Formula; Space group; Case; Theory; Remark; Result; expt.
Au7InSn2Sb2; Fmmm; point defect Zn_Au (6-fold site), 1/14 substitution; r2SCAN; -; "a 5.826 Å; length of lattice vector b 5.829 Å; c-axis length 32.51 Å; average distance from the dopant site to its 6 nearest neighbors 2.829 Å; relative change in mean atomic volume -0.392 %"; -
ScGa2AlN4; P-4m2; -; r2SCAN; -; "a 3.230 Å; c-axis length 9.125 Å"; -
Y2HfN3; P-3m1; Sn substituting for Hf, 1 in 4; r2SCAN; -; "a 3.379 Å; c-axis length 8.273 Å; average distance from the dopant site to its 6 nearest neighbors 2.368 Å; relative change in mean atomic volume 1.597 %"; -
LiRuO3; R-3c; point defect Mg_Li, 1/8 substitution; r2SCAN; -; "a 5.089 Å; c-axis length 12.98 Å; relative change in mean atomic volume 1.027 %"; -
TiCrAs; P-62m; Al substituting for As (next to 6 Cr and 3 Ti), 1 in 9; PBEsol; -; "a 6.569 Å; c-axis length 3.294 Å; average distance from the dopant site to its 9 nearest neighbors 2.488 Å; relative change in mean atomic volume 0.509 %"; -
V3MnIr4; Cmmm; -; r2SCAN; doubtful; "a 7.162 Å; length of lattice vector b 7.810 Å; c-axis length 3.928 Å"; -
AgMnInTe3; P1; point defect I_Te (next to 1 Ag, 1 In and 2 Mn), 1/18 substitution; r2SCAN; -; "a 4.577 Å; length of lattice vector b 6.458 Å; c-axis length 7.871 Å; average distance from the dopant site to its 4 nearest neighbors 3.005 Å; relative change in mean atomic volume 1.407 %"; -
PtS; P42/mmc; Ge substituting for S, 1 in 16; r2SCAN; -; "a 3.483 Å; c-axis length 6.197 Å; average distance from the dopant site to its 4 nearest neighbors 2.383 Å; relative change in mean atomic volume 0.711 %"; -
wurtzite cadmium oxide; -; -; PBEsol; -; "a 3.638 Å; c-axis length 5.686 Å; ρ 6.544 g cm⁻³; ⟨dNN⟩ 2.192 Å; separation of the closest pair of atoms 2.192 Å"; CdO (Fm-3m): density = 8.15 g/cm³ (293 K, crystalline)
SrAg6Sn2; P4/mmm; -; r2SCAN; -; "a 4.697 Å; c-axis length 9.021 Å"; -
D022 titanium trialuminide; -; -; r2SCAN; -; "a 3.823 Å; c-axis length 8.566 Å"; a = 3.85 Å (tI8)
Mo7Ni; Im-3m; Pt substituting for Ni, 1 in 4; PBEsol; -; "a 6.201 Å; average distance from the dopant site to its 8 nearest neighbors 2.750 Å; relative change in mean atomic volume 0.819 %"; -
AuCu5Zn2; Pbam; -; r2SCAN; -; "a 5.217 Å; length of lattice vector b 10.44 Å; c-axis length 3.741 Å"; -
Ba2IrNiO6; Fm-3m; point defect Co_Ni, 1/4 substitution; r2SCAN; -; "a 8.044 Å; average distance from the dopant site to its 6 nearest neighbors 2.049 Å; relative change in mean atomic volume -0.111 %"; -
Sb4Se3Te3; Cm; -; rVV10; -; "a 7.397 Å; length of lattice vector b 4.267 Å; c-axis length 19.79 Å"; -
W6PtNi; P4/mmm; point defect Li_Ni, 1/4 substitution; r2SCAN; -; "a 3.943 Å; c-axis length 7.785 Å; average distance from the dopant site to its 12 nearest neighbors 2.758 Å; relative change in mean atomic volume 0.286 %"; -
LaRhAl11; P-1; -; r2SCAN; -; "a 5.174 Å; length of lattice vector b 6.857 Å; c-axis length 7.180 Å"; -
Cu7Zn2; P-62m; -; r2SCAN; -; "a 6.954 Å; c-axis length 2.568 Å"; -
TiPd2Sb; P4/mmm; -; r2SCAN; -; "a 4.023 Å; c-axis length 4.115 Å"; -
chalcopyrite silver aluminum sulfide; -; point defect Pt_Ag, 1/8 substitution; r2SCAN; -; "a 5.725 Å; c-axis length 10.24 Å; average distance from the dopant site to its 4 nearest neighbors 2.437 Å; relative change in mean atomic volume -1.226 %"; -
2H-silver; -; -; r2SCAN; -; "a 2.902 Å; c-axis length 4.753 Å; ρ 10.33 g cm⁻³; ⟨dNN⟩ 2.902 Å; average bond length from Ag to its 12 closest atoms 2.905 Å"; "a = 2.93, c = 4.79 Å (diffraction); Ag (phase not stated): density = 10600 kg/m³, or 10.6 g/cm³ (100 K)"
Ta9Ni2S6; P-62m; point defect Se_S (4-fold site), 5.56% Se-doped; r2SCAN; -; "a 10.15 Å; c-axis length 3.387 Å; average distance from the dopant site to its 4 nearest neighbors 2.580 Å; relative change in mean atomic volume 0.241 %"; -
Sc2InAlN4; Cmmm; point defect Ca_Sc, 1/8 substitution; r2SCAN; -; "a 6.319 Å; length of lattice vector b 8.957 Å; c-axis length 3.143 Å; average distance from the dopant site to its 6 nearest neighbors 2.328 Å; relative change in mean atomic volume 1.583 %"; -
SmMoO4Cl; C2/m; -; PBEsol; -; "a 10.34 Å; length of lattice vector b 7.404 Å; c-axis length 6.884 Å; cell angle beta (conventional cell) 106.9 degrees"; a = 10.35, b = 7.36, c = 6.91 Å (diffraction, on the paper's own axes)